We ran WC on alpha-tantalum hemicarbide (space group #164) (under biaxial strain of +1% in the (0001) plane) (remark: doubtful) and found that its mean magnitude of the group velocity on the Fermi surface is 4.023 10⁵ m/s.
We ran LAK on cristobalite-type germanium dioxide (space group #92) (uniaxial [110] strain of +1%) (remark: doubtful: the cell may not be fully relaxed) and found that its energy relative to the unstrained structure is -1.032 meV atom⁻¹ and its applied uniaxial stress (σ > 0 for tension) is 0.621 GPa.
We ran PET-OMAD-S (machine-learned potential) on orthorhombic CN4Nb3Ti2 (space group #71) (+2.4% biaxial strain parallel to (010), zero out-of-plane strain) and found that its energy relative to the unstrained structure is 23.40 meV atom⁻¹ and its average in-plane stress (tensile positive) is 14.35 GPa.
We ran PBE+D3(BJ)-ATM on rhombohedral LiS2Sc (space group #166) (under biaxial strain of -2% in the (0001) plane) and found that its frequency of the lowest Γ-point optical mode (negative values denote imaginary frequencies) is 206.9 cm-1.
When orthorhombic AuSScTe (space group #25) is calculated with DFT (LDA) (remark: doubtful: the gap is so narrow that the bands may be crossed or inverted), the calculated minimum direct band gap is 0.059 eV.
We ran DFT (LDA) on tetragonal Hg2SeTe (space group #115) (under uniaxial strain of -4.5% in the [001] direction, other dimensions fixed) and found that its calculated electronic band gap is 0.00 eV.
When a freestanding sheet of tungsten diselenide (WSe2) is calculated with DFT-PBEsol (remark: doubtful), the CBM effective mass is 0.58 m0.
We ran DFT (LDA) on orthorhombic Ba2InS5Sb (space group #36) (remark: doubtful: it includes the strain energy of another functional's geometry) and found that its ΔH_f is -1.36 eV/atom.
We ran GFN1-xTB (tight binding) on germanium-III and found that its atomic volume is 22.4 Å³ per atom. In the lab, Ge (P43212) shows a volume of 20.45 Å³/atom (diffraction).
When Co2Al (space group P-3m1) is calculated with DFT-r2SCAN, the electronic DOS in a window of about ±0.2 eV centered on the Fermi energy is 0.508 states/eV per atom, the spin polarization P close to the Fermi level is -33.94 % and the highest spin moment of any atom is 2.239 μB.
We ran HSE06@PBE on triclinic HfO8Zr3 (space group #1) (uniaxial [001] strain of +1.5%) and found that its calculated minimum direct band gap is 5.716 eV.
When hexagonal BaLu2Zr (space group #187) is calculated with PET-MAD-S 1.6 (machine-learned potential), the atomic volume is 30.7 Å³ per atom.
We ran DFT-PBE on trigonal AlGaInN3 (space group #156) and found that its atomic volume is 10.4 Å³ per atom.
When tetragonal NbO6Sr2Ti (space group #123) is calculated with AM05, the electronic DOS in a window of about ±0.2 eV centered on the Fermi energy is 0.201 states/eV per atom.
When rhombohedral Co3GeIrSi3 (space group #146) (uniaxial [11-20] strain of +1%) is calculated with SevenNet-0 (machine-learned potential), the energy relative to the unstrained structure is 0.560 meV atom⁻¹ and the applied uniaxial stress (σ > 0 for tension) is 1.455 GPa.
We ran PET-OMat-S (machine-learned potential) on orthorhombic AgIn4Ni6Pd (space group #25) and found that its atomic volume is 16.9 Å³ per atom.
When trigonal HfPtSSe3 (space group #156) (applied [11-20]–[0001] shear of +1.5%) is calculated with PBE+D3(BJ), the average nearest-neighbour interatomic distance is 2.549 angstrom, the smallest first-neighbour distance of selenium is 2.507 angstrom and the longest Se bond length in the first coordination shell is 2.682 angstrom.
We ran optB88-vdW on Sr2HfZrO6 (space group Pmm2) (at 9 GPa) (remark: doubtful) and found that its CBM effective mass is 0.49 m0.
When tetragonal Ge5Si3Sn2 (space group #119) (uniaxial [110] strain of -2.4%) is calculated with GFN1-xTB (tight binding), the atomic volume is 24.7 Å³ per atom.
When monoclinic tin dioxide (SnO2) (space group #15) is calculated with MACE-MPA-0 (machine-learned potential), the atomic volume is 17.0 Å³ per atom. Experimentally, SnO2 (P42/mnm) has a volume of 11.97 Å³/atom (diffraction).
When orthorhombic OSe5Sr2Zr2 (space group #38) is calculated with DFT-PBE, the directional harmonic mean hole mass ⟨1/m_h*⟩⁻¹ is 0.360 m0.
When triclinic Al2As3In2P (space group #1) is calculated with DFT-r2SCAN, the ΔH_f is -0.51 eV/atom.
We ran SevenNet-0 (machine-learned potential) on trigonal AlGaN2 (space group #156) (under biaxial strain of +1% in the (11-20) plane) and found that its energy relative to the unstrained structure is 2.405 meV atom⁻¹ and its average in-plane stress (tensile positive) is 3.443 GPa.
We ran DFT-PBEsol on hexagonal C2SiW (space group #186) and found that its electronic DOS in a window of about ±0.2 eV centered on the Fermi energy is 0.359 states/eV per atom, its Hill-averaged shear modulus G_H is 114.5 GPa, its E_Hill is 295.4 GPa, its elastic tensor component C11 is 411.6 GPa, its elastic tensor component C12 is 154.1 GPa and its elastic tensor component C13 is 125.2 GPa.
When cubic LaAlO3 (space group Pm-3m) (-1.5% biaxial strain in the (001) plane) is calculated with HSE06@PBE, the calculated minimum direct band gap is 5.134 eV. When unstrained LaAlO3 (R-3c) is measured, the band gap is 5.6 eV (single crystal, optical measurement).
When trigonal BaCa2F6 (space group #164) (P-3m1-type order, 17% pairs of dissimilar atoms) is calculated with PET-MAD-S 1.6+D3(BJ) (machine-learned potential), the ΔH_f is -4.24 eV/atom.
When monoclinic HfO8SrTa2 (space group #8) (under biaxial strain of -0.75% in the (001) plane) is calculated with SevenNet-0 (machine-learned potential), the average in-plane stress (tensile positive) is -2.878 GPa.
When cubic Laves phase Au2Na (at p = 5 GPa) is calculated with DFT-PBE, the atomic volume is 19.7 Å³ per atom. In experiments on Au2Na (Fd-3m) at ambient pressure, the volume is 20.16 Å³/atom (diffraction).
We ran DFT-PBEsol on Na2TaNbO6 (space group R3) and found that its Hill-averaged shear modulus G_H is 40.82 GPa, its E_Hill is 105.4 GPa, its elastic tensor component C11 is 211.4 GPa, its elastic tensor component C12 is 104.4 GPa and its elastic tensor component C13 is 31.01 GPa.
When tetragonal O2SnZn (space group #129) (at p = 16 GPa) is calculated with DFT (LDA), the atomic volume is 12.3 Å³ per atom.
We ran DFT-PBEsol on tetragonal CCr2N (space group #123) (remark: not the ground state) and found that its ΔH_f is -0.18 eV/atom.
When tetragonal O5SbTa (space group #107) is calculated with HSE06@PBE, the calculated electronic band gap is 3.90 eV.